DFT results

[DFT-HSE06] RuWO5 (Pmma), neutral O vacancy (next to 2 Ru), 28-atom cell, from the pure elements (remark: doubtful: it includes the strain energy of another functional's geometry): E_f = 3.40 eV
[DFT-HSE06] CuMn2Pd5 (I4/mmm), Co atom occupying a Cu lattice site, 1 in 4: DOS within ~0.4 eV of E_F = 0.352 states/eV per atom, spin polarization near E_F = -18.12 %, total spin moment m_s of the cell = 40.88 Bohr magnetons, largest on-site spin moment = 4.476 Bohr magnetons
[r2SCAN+rVV10] GeNiP3(0 1 0) slab (Cc), 15.8 Å film: vacuum work function = 4.60 eV
[MS1] Fe5Pd2Pt5(1 0 0) slab (C2/m), 6.0 Å film: vacuum work function = 4.56 eV
[DFT-PBEsol] MnP-type zirconium monotelluride (Pnma): enthalpy of formation = -0.95 eV atom⁻¹
[DFT-HSE06] BaBrHO(0 1 0) slab (Pnma), 8.6 Å film: EA = 1.76 eV
[TM] Cr3Te8Ti (R-3m), two-dimensional crystal, 2 layers: calculated electronic band gap = 0.00 eV
[PBE0-1/3] SnCl2 (stannous chloride) (C2/m), neutral Sn vacancy (6-fold site), 27-atom cell (remark: doubtful): calculated maximum gap around the Fermi energy = 3.306 eV; vs measured: undoped SnCl2 (Pnma): band gap = 3.9 eV (300 K, diffuse reflectance)